monoclinic TiCrAgS₄ [P2/m], Crᵢ×, 28-atom cell by hybrid DFT (HSE06) => theoretical HOMO-LUMO gap 0.599 eV, total spin magnetic moment of the cell 18 Bohr magnetons, maximum local spin moment 3.705 Bohr magnetons
tetragonal NiTi₂ [I4/mmm] by DFT (r2SCAN) => volume per atom 14.4 A^3/atom; vs observed: NiTi2 (Fd-3m): volume = 14.94 Å³/atom (diffraction)
trigonal ordered Sn₀.₁₂₅Ge₀.₆₂₅Si₀.₂₅ [P3m1], As_Si (site 3 of 4), 6.25% As by hybrid DFT (HSE06) => density of electronic states g(E) within roughly 0.4 eV on either side of the Fermi level 0.090 states/eV per atom
monoclinic SnPbSSe [Pm], two-dimensional structure, 1 layer by GAM (remark: doubtful: it includes the strain energy of another functional's geometry) => ΔHf -0.32 eV per atom